Computed values

Ag2SO2 (Fdd2) | vdW-DF2 (remark: doubtful: it relaxed to a cell whose proportions differ from the given one's by over 8%) | heat of formation -0.15 eV atom⁻¹
Ru3VB (Pm-3m) | PBEsol (remark: without LO-TO splitting) | highest Γ-point phonon frequency 736 cm⁻¹
CuAlN (P4/nmm), at 12 GPa | r2SCAN | lattice parameter a 2.726 Å | unit cell dimension c 7.595 Å | ρ_calc 6.152 g cm⁻³ | mean nearest-neighbour (NN) spacing 1.970 Å | average Al-site bond length (5 nearest neighbors) 1.955 Å
TiVMoCo (Imm2) | r2SCAN | lattice parameter a 4.239 Å | unit-cell edge length b 4.242 Å | unit cell dimension c 5.997 Å | ρ_calc 7.814 g cm⁻³ | mean nearest-neighbour (NN) spacing 2.596 Å | average nearest-neighbor distance around Mo (CN = 8) 2.597 Å
Pb5SrSe6 (C2/m), at 1.5 GPa | M08-SO | calculated lowest direct band-gap energy E_dir 3.119 eV
PbCu2BeTe4 (I-4) | r2SCAN (remark: without LO-TO splitting) | highest Γ-point phonon frequency 408 cm⁻¹
rocksalt YN, [001], [110] shear strain component = +1.2% | PBEsol | total energy per atom referenced to zero strain 0.816 meV atom⁻¹ | τ 1.531 GPa
Ta3ZrW2C3 (P3m1) | optB86b-vdW | average DOS within approximately ±0.2 eV of the Fermi level 0.484 states/eV per atom
Cu2MgSiS4 (I-42m), +1.5% equibiaxial strain in (001) | PBEsol | lowest q = 0 optical phonon frequency ν_opt (minus sign if imaginary) 82.83 cm⁻¹ | mean electronic dielectric constant ε∞ 6.959 | static refractive index n(0) averaged over directions 2.638 | refractive index difference ne − no 0.053
ZnMg3O4 (P4/mmm) | DD-RSH-CAM | calculated bandgap 6.38 eV
O3-CoNaO2 | PBEsol | lattice parameter a 2.890 Å | unit cell dimension c 15.44 Å | ρ_calc 5.081 g cm⁻³ | mean nearest-neighbour (NN) spacing 2.024 Å | shortest center-to-vertex distance in the O coordination polyhedron 1.926 Å | maximum distance from O to its first-shell neighbors 1.926 Å; vs observed: a = 2.889, c = 15.609 Å (O3 three-layer trigonal, single crystal, hexagonal setting, single-crystal diffraction)
La2SrS2F4 (I4/mmm), (001) biaxial strain, ε∥ = +1%, ε⊥ = 0 | r2SCAN+rVV10 | total energy per atom referenced to zero strain 2.413 meV atom⁻¹ | average in-plane stress (tensile positive) 2.110 GPa
La2SbSe (P4/mmm) | PBEsol | K0 66 GPa
B2 PdMn, -1.2% equibiaxial strain in (001) | r2SCAN (remark: not the ground state; doubtful) | Fermi-surface average of vF 5.753 10⁵ m/s | total energy per atom referenced to zero strain -5.549 meV atom⁻¹
Zr3Ga (Pm-3n) | HSE06 | K0 106 GPa
Fe4MnSc (F-43m) | HSE06 | calculated bandgap 0.00 eV
GaZn2Y (Amm2) | PBEsol | average DOS within approximately ±0.2 eV of the Fermi level 0.340 states/eV per atom | Voigt–Reuss–Hill shear modulus 54.35 GPa | E_VRH 134.3 GPa | polycrystalline Poisson's ratio ν (Hill average) 0.236 | longitudinal sound speed in the polycrystalline material 4.817 km s⁻¹ | speed of sound (shear waves, polycrystal) 2.831 km s⁻¹
ilmenite-type NbNaO3, -2% equibiaxial strain in (0001) | r2SCAN (remark: without LO-TO splitting) | highest Γ-point phonon frequency 814 cm⁻¹
GaCu2BTe4 (I-4), under uniaxial strain of +1% in the [100] direction | r2SCAN (remark: doubtful) | mean electronic dielectric constant ε∞ 11.32 | static refractive index n(0) averaged over directions 3.365
Sc7YSr4O16 (Pm), at 8 GPa | PBEsol | atomic volume 11.9 Å3/atom
Zr2N (P42/mnm), fixed Ti2N cell | r2SCAN | mean nearest-neighbour (NN) spacing 2.045 Å | average Zr-site bond length (3 nearest neighbors) 2.079 Å
Be4IrAl (F-43m) | PET-OMAD-S (machine-learned potential) | lowest q = 0 optical phonon frequency ν_opt (minus sign if imaginary) 242.6 cm⁻¹ | lattice thermal conductivity at room temperature, averaged over x, y and z 20.98 W/m-K | isotropic average of the lattice thermal conductivity tensor at room temperature in the absence of isotopic disorder 21.05 W/m-K
Ga3AlBP5 (R3m), -2.25% uniaxial strain along [11-20], other dimensions held | HSE06 (remark: without LO-TO splitting) | highest Γ-point phonon frequency 733 cm⁻¹
Ir4P4Te3S (R3) | PBEsol | atomic volume 17.5 Å3/atom